Simulation summary

Au<sub>3</sub>VTe<sub>4</sub> (P-43m, cubic)
functional: HSE06 hybrid DFT
calculated direct band gap: 1.23 eV

MoO<sub>3</sub> (P6<sub>3</sub>/mcm, hexagonal), without spin polarization
functional: r²SCAN+U
V/N: 15.2 A^3/atom
lab value: MoO3 (Pnma): volume 12.69 Å³/atom (diffraction)

Pt2SnS6 (P-31m), temperature: 300, mass of: Sn, mass: 178.5
functional: Boltzmann equation in r²SCAN+rVV10, with Sn's mass set to 178.5
relative coherence contribution to the lattice thermal conductivity at 300 K (BTE, r2SCAN, one element's mass changed): 0.40 %
r2SCAN BTE 4ph share of heat-carrying phonon scattering at T = 300 K with mass substitution on one element: 5.2 %
phonon mean free path at 50% cumulative lattice thermal conductivity at 300 K (BTE, r2SCAN, one element's mass changed): 156.0 nm
lattice thermal conductivity along the a axis at 300 K from the Boltzmann transport equation in r2SCAN with the atomic mass of one element changed: 43.30 W/m-K
b-axis lattice thermal conductivity at 300 K (BTE, r2SCAN) with the atomic mass of one element changed: 43.30 W/m-K
c-axis lattice thermal conductivity at 300 K from the Boltzmann transport equation in r2SCAN with the atomic mass of one element altered: 1.76 W/m-K

BeGa<sub>2</sub>GeN<sub>4</sub> (Pmn2<sub>1</sub>, orthorhombic), temperature: 300, mass of: Be, mass: 24.3
functional: Boltzmann equation in r²SCAN, with Be's mass set to 24.3
relative coherence contribution to the lattice thermal conductivity at 300 K (BTE, r2SCAN, one element's mass changed): 0.22 %
r2SCAN BTE 4ph share of heat-carrying phonon scattering at T = 300 K with mass substitution on one element: 2.2 %
phonon mean free path at 50% cumulative lattice thermal conductivity at 300 K (BTE, r2SCAN, one element's mass changed): 426.3 nm
lattice thermal conductivity along the a axis at 300 K from the Boltzmann transport equation in r2SCAN with the atomic mass of one element changed: 64.30 W/m-K
b-axis lattice thermal conductivity at 300 K (BTE, r2SCAN) with the atomic mass of one element changed: 72.64 W/m-K
c-axis lattice thermal conductivity at 300 K from the Boltzmann transport equation in r2SCAN with the atomic mass of one element altered: 76.29 W/m-K

Sm<sub>3</sub>LuO<sub>6</sub> (Ia-3, cubic), temperature: 300, mass of: Lu, mass: 150.4
functional: Boltzmann equation in PET-OMat, on a structure that the potential relaxed and DFT didn't, with Lu's mass set to 150.4
orientationally averaged κ<sub>ph</sub> at T = 300 K from the BTE with a machine-learned force field and an artificial mass for one element: 8.49 W/m-K
largest principal value of the MLIP-BTE lattice thermal conductivity tensor at 300 K after mass substitution on one element: 8.49 W/m-K
smallest principal value of the MLIP-based BTE lattice thermal conductivity tensor at 300 K with the mass of one element artificially altered: 8.49 W/m-K
lattice thermal conductivity anisotropy ratio κ<sub>max</sub>/κ<sub>min</sub> at 300 K (BTE, machine-learned potential, one element's mass changed): 1.00
MLIP-BTE mean phonon thermal conductivity κ<sub>ph</sub> at 300 K with no isotopic disorder and the atomic mass of one element replaced: 8.57 W/m-K
MLIP-BTE average phonon linewidth normalized by frequency at 300 K with mass substitution on one element: 2.00 %

HfZr<sub>2</sub>TiPt<sub>4</sub> (Amm2, orthorhombic)
functional: a learned potential, harmonic, on a structure that the potential relaxed and DFT didn't
MLIP-predicted lowest ω<sub>opt</sub>(Γ) (< 0 if imaginary): 87 1/cm
highest Γ-point phonon frequency without LO-TO splitting (machine-learning potential): 219 1/cm
phonon ω<sub>min</sub> over cell-doubling q (ML potential, < 0 if imaginary): -20 1/cm
most negative phonon frequency (MLIP, 0 if no imaginary modes): -20 1/cm
highest phonon frequency from a machine-learned interatomic potential: 245 1/cm

In<sub>2</sub>TiSe<sub>5</sub> (P-1, triclinic)
functional: r²SCAN+rVV10
formation energy from the elements: -0.84 eV atom⁻¹

MnTi2O6 (P42/mnm)
functional: r²SCAN+U
site magnetic moment (max.): 2.59 μB
spontaneous magnetization: 0.00 T
E(lowest non-FM order) − E(FM): -3 meV per magnetic atom